DFT results

When trigonal Pb5Ge3O11 (#143) is calculated with r2SCANh, the elastic constant C33 is 85.3 GPa, the elastic constant C44 is 20.8 GPa and the elastic constant C66 is 21.9 GPa. Experimentally, it has a C33 of 94.2 GPa (298 K, ultrasonic), a C44 of 22.3 GPa (298 K, ultrasonic) and a C66 of 21.3 GPa (298 K, ultrasonic pulse superposition).

We ran LAK on beta-SiC and found that its elastic constant C33 is 419 GPa, its elastic constant C44 is 266 GPa and its elastic constant C66 is 266 GPa. When it is measured, the C44 is 256 GPa (zinc blende (3C, beta), quoted earlier experiment).

We ran optB86b-vdW on cubic CdF2 and found that its elastic constant C33 is 177 GPa, its elastic constant C44 is 20.0 GPa and its elastic constant C66 is 20.0 GPa. In experiments on it, the C44 is 21.75 GPa.

We ran AM05 on sillenite-type Bi12GeO20 and found that its elastic constant C33 is 112 GPa, its elastic constant C44 is 24.2 GPa and its elastic constant C66 is 24.2 GPa. In the lab, it shows a C44 of 25.5 GPa (single crystal, 300 K).

We ran HSE on AlGdO3 perovskite (#62) and found that its elastic constant C33 is 394 GPa, its elastic constant C44 is 147 GPa and its elastic constant C66 is 162 GPa.

When cubic Ba (#229) is calculated with HSE06+D3, the elastic constant C33 is 12.3 GPa, the elastic constant C44 is 11.1 GPa and the elastic constant C66 is 11.1 GPa. As measured, it has a C44 of 9.5 GPa (single crystal).

We ran GGA-PBE on rock-salt AgCl (#225) and found that its elastic constant C33 is 52.4 GPa, its elastic constant C44 is 6.3 GPa and its elastic constant C66 is 6.3 GPa. Experiment gives AgCl (Fm-3m) a C44 of 6.22 GPa (single crystal).

When orthorhombic CsPbBr3 (Pnma) is calculated with optB88-vdW (remark: it relaxed far from the starting structure), the elastic constant C33 is 16.4 GPa, the elastic constant C44 is 5.9 GPa and the elastic constant C66 is 7.5 GPa.

We ran vdW-DF3-opt2 on CuCrO2 (R-3m) and found that its elastic constant C33 is 477 GPa, its elastic constant C44 is 32.4 GPa and its elastic constant C66 is 58.4 GPa. Experimentally, CuCrO2 (R-3m) has a C33 of 470 GPa (experimental value quoted from Aktas et al.).

We ran LAK on rhombohedral Bi2Te3 and found that its elastic constant C33 is 21.5 GPa, its elastic constant C44 is 9.7 GPa and its elastic constant C66 is 20.6 GPa. Experiment gives it a C33 of 47.68 GPa (single crystal, 300 K), a C44 of 25 GPa (Brillouin scattering near the c axis) and a C66 of 23.35 GPa (single crystal, 300 K, sound velocity).

When MgO is calculated with PBE+D3, the elastic constant C33 is 302 GPa, the elastic constant C44 is 146 GPa and the elastic constant C66 is 146 GPa. Measurements on it find a C44 of 154 GPa (rock-salt).

When cubic ZrN is calculated with BLYP, the elastic constant C33 is 471 GPa, the elastic constant C44 is 113 GPa and the elastic constant C66 is 113 GPa. When it is measured, the C44 is 138 GPa (295 K, neutron scattering).

When α-BiB3O6 (#5) is calculated with HSEsol, the elastic constant C33 is 134 GPa, the elastic constant C44 is 10.2 GPa and the elastic constant C66 is 72.8 GPa.

We ran PBE0 on 1T-VSe2 (#164) and found that its elastic constant C33 is 2.5 GPa, its elastic constant C44 is 1.9 GPa and its elastic constant C66 is 43.7 GPa.

When siderite (FeCO3) (R-3c) is calculated with MS2, the elastic constant C33 is 200 GPa, the elastic constant C44 is 112 GPa and the elastic constant C66 is 153 GPa. In the lab, it shows a C33 of 125 GPa (by Brillouin spectroscopy), a C44 of 41 GPa (by Brillouin spectroscopy) and a C66 of 59 GPa (give or take 3, by Brillouin spectroscopy).

When tetragonal Ru2CeSi2 (#139) is calculated with AM05, the elastic constant C33 is 247 GPa, the elastic constant C44 is 76.6 GPa and the elastic constant C66 is 123 GPa. In experiments on it, the C33 is 121.5 GPa (tetragonal ThCr2Si2-type, 300 K, elastic constants reported in earlier work).

We ran optB86b-vdW on Mn2Al3Si3O11(OH)3 (P21/m) and found that its elastic constant C33 is 270 GPa, its elastic constant C44 is 59.7 GPa and its elastic constant C66 is 86.6 GPa.

When Al2MnO4 spinel is calculated with BEEF-vdW, the elastic constant C33 is 247 GPa, the elastic constant C44 is 96.9 GPa and the elastic constant C66 is 96.9 GPa. Experiment gives it a C44 of 124.9 GPa (single crystal, Brillouin scattering).

We ran rev-vdW-DF2 on cubic BiAgCs2Br6 and found that its elastic constant C33 is 44.3 GPa, its elastic constant C44 is 7.5 GPa and its elastic constant C66 is 7.5 GPa. As measured, it has a C44 of 10.1 GPa (single crystal, 293 K, Brillouin light scattering).

When rhombohedral AlPrO3 (#167) is calculated with DFT-LDA, the elastic constant C33 is 432 GPa, the elastic constant C44 is 134 GPa and the elastic constant C66 is 105 GPa.

When tetragonal Cu2CeSi2 (#139) is calculated with vdW-DF3-opt2, the elastic constant C33 is 194 GPa, the elastic constant C44 is 92.0 GPa and the elastic constant C66 is 68.6 GPa.

We ran r²SCAN on A15 V3Ge and found that its elastic constant C33 is 294 GPa, its elastic constant C44 is 61.2 GPa and its elastic constant C66 is 61.2 GPa. Measurements on it find a C44 of 70 GPa (A15).

We ran optB86b-vdW on WB4 (P63/mmc) and found that its elastic constant C33 is 966 GPa, its elastic constant C44 is 152 GPa and its elastic constant C66 is 217 GPa.

When Eu3Fe5O12 (Ia-3d) is calculated with GGA-PBE, the elastic constant C33 is 198 GPa, the elastic constant C44 is 55.3 GPa and the elastic constant C66 is 55.3 GPa. In the lab, Eu3Fe5O12 (Ia-3d) shows a C44 of 76.2 GPa (garnet, single crystal, 300 K).

We ran SCAN on chalcopyrite CdGeAs2 and found that its elastic constant C33 is 82.8 GPa, its elastic constant C44 is 42.2 GPa and its elastic constant C66 is 40.2 GPa. Experiment gives it a C33 of 86.6 GPa (single crystal), a C44 of 42.1 GPa (tetragonal, single crystal, 298 K) and a C66 of 40.8 GPa (chalcopyrite, single crystal, 290 K, ultrasonic wave velocity).

We ran r2SCAN+D3 on tetragonal spinel Mn3O4 (remark: D3 may have made this false) and found that its elastic constant C33 is 174 GPa, its elastic constant C44 is 49.9 GPa and its elastic constant C66 is 24.6 GPa.

We ran rVV10 on hcp Dy (P63/mmc) and found that its elastic constant C33 is 87.4 GPa, its elastic constant C44 is 24.7 GPa and its elastic constant C66 is 25.0 GPa. Experimentally, it has a C33 of 78.71 GPa (α, hcp, single crystal, 298 K, adiabatic), a C44 of 24.3 GPa (hcp, single crystal, 298 K) and a C66 of 26.4 GPa (hexagonal, single crystal, 4.2 K).

When Pd (Fm-3m) is calculated with MS2, the elastic constant C33 is 260 GPa, the elastic constant C44 is 84.0 GPa and the elastic constant C66 is 84.0 GPa. Experiment gives it a C44 of 71.73 GPa (fcc, single crystal, 300 K, adiabatic).

We ran HSEsol on AlSb and found that its elastic constant C33 is 89.6 GPa, its elastic constant C44 is 42.0 GPa and its elastic constant C66 is 42.0 GPa. Experiment gives it a C44 of 40.76 GPa.

We ran revTPSS on tetragonal MoBaO4 and found that its elastic constant C33 is 79.2 GPa, its elastic constant C44 is 26.1 GPa and its elastic constant C66 is 31.5 GPa.

We ran optB88-vdW on wurtzite BeO and found that its elastic constant C33 is 481 GPa, its elastic constant C44 is 140 GPa and its elastic constant C66 is 161 GPa. Measurements on BeO (P63mc) find a C33 of 491.6 GPa (bromellite, single crystal), a C44 of 152 GPa (wurtzite (bromellite)) and a C66 of 167 GPa (hexagonal).

When rock-salt TiC (#225) is calculated with MS2, the elastic constant C33 is 560 GPa, the elastic constant C44 is 184 GPa and the elastic constant C66 is 184 GPa. Measurements on it find a C44 of 180.9 GPa (single crystal, 298 K).